r²SCAN run on PtTe2 (platinum ditelluride) (Pnnm, #58) finished: formation energy = -0.2 eV per atom [measured: PtTe2 (P-3m1): formation enthalpy = -81 kJ/mol (powder, 298.15 K, calorimetry)]
r²SCAN run on YZrRe2Os2 (C2/m, #12) finished: formation energy = -0.4 eV per atom
r²SCAN run on AlTi15O32 (Cmmm, #65) finished: formation energy = -3.3 eV per atom
PBEsol run on LiTa2Ru3 (P4/mmm, #123) finished: formation energy = -0.3 eV per atom
r²SCAN run on AlTiSbO6 (Pnc2, #30) finished: formation energy = -2.6 eV per atom
r²SCAN run on Mo4Cr4Mn4Si23 (C2) finished: formation energy = -0.3 eV per atom
r2SCAN+rVV10 run on ordered AcTe0.5Se0.5 (P4/mmm, #123) finished: formation energy = -1.8 eV per atom
r²SCAN run on HfInB (C2/m) finished: formation energy = -0.6 eV per atom
r²SCAN run on Sr3Ga2SnGe3O14 (P321, #150) finished: formation energy = -2.3 eV per atom
HSE06 run on FeSbO4 (I41md) finished: formation energy = -1.6 eV per atom
r2SCAN+rVV10 run on chalcopyrite BeSiAs2 (I-42d) finished: formation energy = -0.3 eV per atom
r2SCAN+rVV10 run on Mg20Sb13 (P-1) finished: formation energy = -0.4 eV per atom